Calculated properties

Within PET-OMat-S (machine-learned potential), TaZrCN [Pmm2, orthorhombic] is found to have a mean atomic volume of 11.7 Å3/atom. Within HSE06, tungsten trioxide [P-42_1m, tetragonal] (under biaxial strain of -2.25% in the (100) plane) is found to have a computed direct gap Eg,dir of 2.878 eV and a strain energy per atom of 3.330 meV atom⁻¹. In experiments on unstrained WO3 (P21/c), the smallest direct gap is 3.5 eV (direct optical gap, photoelectrochemical). Within r2SCAN0, In2AlN3 [P-3m1] (-2.4% biaxial strain in the (0001) plane, other dimensions held) is found to have a computed band gap of 3.69 eV. barium metatantalate [P-31m, trigonal] (under biaxial strain of -1.5% in the (11-20) plane) was studied in r2SCAN (remark: without LO-TO splitting), where its highest Γ-point phonon frequency equals 779 cm-1. Within r2SCAN, In2Ga3P3Sb2 [R3m, rhombohedral] is found to have a unit-cell parameter a of 4.167 Å, a lattice constant c of 51.53 Å, a calculated density of 4.984 g/cc and a mean NN distance of 2.495 Å. Within r2SCAN+D3(BJ), Cs2NbOCl5 [I4mm] (remark: without LO-TO splitting) is found to have a highest Γ-point phonon frequency of 928 cm-1. Cs4KCuO2Te [P4/mmm, tetragonal] was studied in r2SCAN+D4, where its mean atomic volume equals 35.7 Å3/atom. CsVF3 [Pm-3m, cubic] was studied in HISS, where its bulk modulus B equals 73 GPa. MgPdAgIn [F-43m, cubic] was studied in MACE-MPA-0 (machine-learned potential) (remark: without LO-TO splitting), where its highest Γ-point phonon frequency equals 201 cm-1. MgSb2C2 [P-3m1, trigonal] was studied in PBEsol (remark: doubtful: it relaxed to a cell whose proportions differ from the given one's by over 8%), where its computed band gap equals 0.00 eV. Within HISS, cubic lanthanum dihydride (under biaxial strain of +2% in the (110) plane) is found to have a mean atomic volume of 15.5 Å3/atom. Experimentally, unstrained LaH2 (Fm-3m) has a volume of 15.00 Å³/atom (diffraction). Within rVV10, TaNb2S2Se4 [P3m1, trigonal] is found to have a computed band gap of 0.00 eV. Within LDA, TiNb2Sn [P4_2/mmc, tetragonal] is found to have an electronic density of states near the Fermi level (within about 0.2 eV) of 1.596 states/eV per atom. BaSr3Mg2As4 [Cm, monoclinic] (under uniaxial strain of +1.5% in the [001] direction) was studied in r2SCAN, where its longest center-to-vertex distance in the Ba coordination polyhedron equals 3.466 Å and its average lateral strain equals -0.449 %. LiTlSSe [Cc, monoclinic] was studied in r2SCANh, where its mean atomic volume equals 25.3 Å3/atom. Within revTPSS, cubic Mn2FeGa ((001) biaxial strain, ε∥ = -3%, ε⊥ = 0) (remark: doubtful) is found to have a magnetic moment of 0.26 μB/atom. As measured, unstrained Mn2FeGa (tetragonal Heusler (D0_22-type), I4/mmm) has a saturation moment per atom of 0.1775 μB (5 K, magnetometry).